Simulation summary

Task: estimate the HSE06+D3(BJ) result for paraguanajuatite (bismuth(III) selenide) (under uniaxial strain of +1.2% in the [11-20] direction).
Answer: volume 27.4 Å³ per atom
In the lab, unstrained Bi2Se3 (R-3m) shows a volume of 28.38 Å³/atom (diffraction).

Q: What does DFT (LDA) give for ordered Ga$_{0.5}$In$_{0.5}$As$_{0.5}$Sb$_{0.5}$ in P3m1, No. 156 ((11-20) plane strained biaxially by +0.75%)?
A: The energy relative to the unstrained cell is 1.169 meV/atom and the mean in-plane stress, positive in tension is 0.859 GPa.

Q: What does mBEEF give for rubidium orthovanadate in P-43m, No. 215 (remark: doubtful)?
A: The hole mass (harmonic mean over directions) is 2.878 m_e.

Task: estimate the DFT (r2SCAN) result for Mg3Cd2HgTe6 in P3m1.
Answer: hole mass (harmonic mean over directions) 0.283 m_e

Q: What does DFT-PBEsol give for CdSe in Fm-3m (+1.2% biaxial strain in the (110) plane) (remark: without LO-TO splitting)?
A: The highest zone-center phonon frequency is 101 cm⁻¹.
Measurements on unstrained CdSe (phase not stated) find a zone-centre TO phonon of 169 cm⁻¹ (mode labelled Gamma15).

Q: What does WC give for Pd3Ge in I4/mcm?
A: The density of states within about 0.4 eV of the Fermi level is 0.356 states/eV per atom.

Q: What does hybrid DFT (HSE06) give for NaZr$_{2}$AsTe$_{2}$ in R-3m, No. 166?
A: The volume is 25.0 Å³ per atom.

Q: What does OFR2 give for HfV$_{3}$Ru$_{4}$ in P4/mmm, No. 123 (remark: doubtful: it includes the strain energy of another functional's geometry)?
A: The formation energy is -0.33 eV per atom.

Q: What does DFT (LDA) give for VPb$_{2}$Br$_{6}$ in C2/m, No. 12?
A: The volume is 27.2 Å³ per atom.

Task: estimate the DFT (LDA) result for Cs3RbSe2 in P-4m2 (at 0.5 GPa).
Answer: lowest optical phonon at the zone centre (negative if imaginary) 43.80 cm⁻¹, mean electronic relative permittivity 3.851, long-wavelength refractive index (mean over directions) 1.962 and birefringence (extraordinary less ordinary index) 0.000

Task: estimate the DFT (LDA) result for TaSc2Ru3 in P4/mmm.
Answer: density of states within about 0.2 eV of the Fermi level 0.295 states/eV per atom

Task: estimate the DFT (LDA) result for AuInS$_{2}$ in R-3m, No. 166 (remark: without LO-TO splitting).
Answer: highest zone-center phonon frequency 432 cm⁻¹

Q: What does hybrid DFT (HSE06) give for Zr4PtGa in I422?
A: The volume is 20.2 Å³ per atom.

Task: estimate the SevenNet-l3i5 (machine-learned potential) result for HgRhF$_{6}$ in R-3, No. 148.
Answer: volume 14.7 Å³ per atom

Task: estimate the revTPSS result for ordered In$_{0.5}$Ga$_{0.25}$Al$_{0.25}$N in P-42m, No. 111 ((001) plane strained biaxially by -2%).
Answer: calculated band gap 0.68 eV

Q: What does DFT-PBEsol give for Hf$_{4}$PdGa in I422, No. 97?
A: The lowest optical phonon at the zone centre (negative if imaginary) is 72.01 cm⁻¹, the resistivity from phonons at 300 K (in the basal plane) is 191.3 μΩ cm, the resistivity from phonons at 300 K (along c) is 46.79 μΩ cm, the electron-phonon coupling constant λ is 0.766 and the electrons' mean free path at 300 K is 2.143 nm.

Q: What does DFT (r2SCAN) give for Ba$_{3}$SnO in Pm-3m, No. 221 (same cell size and shape as Sr$_{3}$SnO) (remark: without LO-TO splitting)?
A: The highest zone-center phonon frequency is 251 cm⁻¹.

Task: estimate the SCAN result for Pb$_{2}$ZnSe$_{3}$ in Cc, No. 9 (remark: doubtful: it includes the strain energy of another functional's geometry).
Answer: formation energy -0.50 eV per atom

Task: estimate the PET-MAD-S 1.6+D3(BJ) (machine-learned potential) result for ordered GaTe$_{0.125}$Se$_{0.875}$ in P3m1, No. 156 (under uniaxial strain of +1.5% in the [11-20] direction).
Answer: lowest optical phonon at the zone centre (negative if imaginary) 12.04 cm⁻¹

Q: What does SevenNet-l3i5+D3(BJ) (machine-learned potential) give for zinc indium selenide in R3m, No. 160?
A: The elastic constant C44 is 5.76 GPa and the Poisson's ratio (Hill average) is 0.372.

Task: estimate the SevenNet-l3i5 (machine-learned potential) result for Ti5Al in Cmmm (remark: without LO-TO splitting).
Answer: highest zone-center phonon frequency 273 cm⁻¹

Task: estimate the revTPSS result for ordered Nb$_{0.5}$Ta$_{0.5}$Al$_{5}$ in P312, No. 149.
Answer: density of states within about 0.4 eV of the Fermi level 0.557 states/eV per atom

Task: estimate the GLLB-SC result for sphalerite zinc selenide (under uniaxial strain of +3% in the [111] direction).
Answer: calculated smallest direct gap 2.079 eV
Experimentally, unstrained ZnSe (F-43m) has a band gap of 2.7 eV (bulk).

Q: What does BLYP give for In$_{2}$BiP in P-4m2, No. 115?
A: The volume is 35.5 Å³ per atom.

Task: estimate the HISS result for In6PSb5 in Pmm2.
Answer: calculated smallest direct gap 0.481 eV

Task: estimate the DFT (r2SCAN) result for RbVI$_{3}$ in P6$_{3}$/mmc, No. 194 (remark: not the ground state).
Answer: net magnetic moment 0.60 μB per atom

Q: What does DFT-PBEsol give for Zr$_{2}$AlN in R-3m, No. 166 (remark: without LO-TO splitting)?
A: The highest zone-center phonon frequency is 530 cm⁻¹.

Q: What does DFT-PBEsol give for Hf$_{4}$RuAlC$_{2}$ in P-6m2, No. 187?
A: The volume is 15.5 Å³ per atom.

Task: estimate the SevenNet-0+D3(BJ) (machine-learned potential) result for CaZnOTe in P63mc.
Answer: volume 21.2 Å³ per atom

Q: What does optB86b-vdW give for TaPt$_{2}$ in Cmcm, No. 63 (shear strain of +4.5% between the [001] and [100] directions)?
A: The calculated band gap is 0.00 eV.

Task: estimate the DFT (LDA) result for V$_{2}$Ir$_{3}$Mg in P4/mmm, No. 123 (same cell size and shape as V$_{2}$Ir$_{3}$Al).
Answer: density of states within about 0.2 eV of the Fermi level 0.924 states/eV per atom

Task: estimate the DFT-PBEsol result for Ga2NAs in R3m (at 3 GPa).
Answer: resistivity from phonons at 300 K (in the basal plane) 36.59 μΩ cm, resistivity from phonons at 300 K (along c) 78.56 μΩ cm, electron-phonon coupling constant λ 0.264 and electrons' mean free path at 300 K 11.61 nm